First-principles data

We ran r2SCAN+D3(BJ)-ATM on Cu3O3SSr (No. 6) and found that its volume is 15.4 Å³ per atom.

We ran DFT-PBEsol on Pb2SeTe (No. 25) (+2.4% [010] uniaxial strain) and found that its volume is 31.9 Å³ per atom.

When AlGa2NP2 (No. 119) is calculated with DFT-PBEsol, the volume is 16.9 Å³ per atom.

We ran DFT-PBEsol on AsCl3FRb (No. 1) and found that its volume is 30.0 Å³ per atom.

We ran CAM-B3LYP on chalcopyrite AgSe2Tl (-1.5% (100) biaxial strain) and found that its volume is 29.3 Å³ per atom. Measurements on unstrained AgSe2Tl (P-31m) find a volume of 28.01 Å³/atom (diffraction).

We ran DFT-PBEsol on La2Ir2Cu intermetallic (No. 71) and found that its volume is 20.7 Å³ per atom.

We ran DFT (LDA) on ZrTiS6 (Pm) and found that its volume is 18.3 Å³ per atom.

We ran DFT-HSE06 on Sc3TiIn4 (I4/mmm) and found that its volume is 21.6 Å³ per atom.

We ran DFT-PBEsol on cesium rubidium potassium sulfide (CsRbK2S2) (No. 99) and found that its volume is 33.7 Å³ per atom.

When titanium silver boride (TiAgB) (No. 63) (+1.2% (100) biaxial strain) is calculated with DFT-r2SCAN, the volume is 12.7 Å³ per atom.

We ran DFT-HSE06 on niobium boride (Nb2B3) (No. 44) and found that its volume is 10.6 Å³ per atom.

When RuCo2Ag (P3m1) (at 6 GPa) is calculated with DFT-PBEsol, the volume is 12.5 Å³ per atom.

We ran MACE-MPA-0 (machine-learned potential) on AlB2-type hafnium diboride (No. 191) and found that its volume is 10.0 Å³ per atom. Experiment gives it a volume of 9.90 Å³/atom (diffraction).

When GeSi3 (No. 122) (-3% [100] uniaxial strain) is calculated with DFT (LDA), the volume is 20.1 Å³ per atom.

We ran rigid-ion Morse (force field) on barium stannate (BaSnO3) (No. 62) (remark: doubtful: it relaxed to a cell whose proportions differ from the given one's by over 8%) and found that its volume is 18.1 Å³ per atom. In the lab, BaSnO3 (Pm-3m) shows a volume of 13.87 Å³/atom (diffraction).

We ran DFT-r2SCAN on Hf2RhPt3 intermetallic (No. 99) and found that its volume is 16.9 Å³ per atom.

When Ta3Ir5 intermetallic (No. 38) is calculated with DFT-r2SCAN, the volume is 15.4 Å³ per atom.

We ran DFT-r2SCAN on KAuSe (Cmcm) and found that its volume is 30.0 Å³ per atom. In experiments on it, the volume is 29.27 Å³/atom (diffraction).

When CH5NO2 (No. 7) is calculated with r2SCAN+D3(BJ), the volume is 8.4 Å³ per atom.

We ran DFT-PBEsol on niobium molybdenum silicide (NbMo2Si6) (No. 21) (-2% (001) biaxial strain) and found that its volume is 13.2 Å³ per atom.

We ran r2SCAN+D4 on Zn3GaAlO6 (R3m) and found that its volume is 10.7 Å³ per atom.

When zirconium nickel silicide (ZrNiSi) (No. 139) is calculated with DFT-PBEsol, the volume is 14.8 Å³ per atom.

When Ta4Mo intermetallic (No. 166) is calculated with DFT-r2SCAN, the volume is 17.5 Å³ per atom.

When barium calcium fluoride (BaCaF2) (No. 166) is calculated with SevenNet-l3i5+D3(BJ) (machine-learned potential), the volume is 25.2 Å³ per atom.

We ran r2SCAN+rVV10 on CrRh4CuGa2 intermetallic (No. 123) and found that its volume is 13.1 Å³ per atom.

We ran DFT (LDA) on zirconium rhodium bismuth antimonide (Zr2Rh2BiSb) (No. 115) and found that its volume is 20.7 Å³ per atom.

When monoclinic C5Nb6 is calculated with r2SCAN+SOC, the volume is 12.2 Å³ per atom. When C5Nb6 (C2/m) is measured, the volume is 12.00 Å³/atom (diffraction).

We ran r2SCAN+rVV10 on Hg2IrCu3 intermetallic (No. 166) and found that its volume is 15.0 Å³ per atom.

When lead tin zinc selenide (PbSn2ZnSe4) (No. 8) is calculated with r2SCAN+rVV10+SOC, the volume is 27.7 Å³ per atom.

We ran MACE-MPA-0 (machine-learned potential) on CsNa2Bi intermetallic (No. 59) and found that its volume is 41.5 Å³ per atom.

We ran DFT-r2SCAN on TiRh4Al3 (I4/mmm) and found that its volume is 13.6 Å³ per atom.

We ran DFT-PBEsol on HfAu2Ga intermetallic (No. 123) and found that its volume is 17.6 Å³ per atom.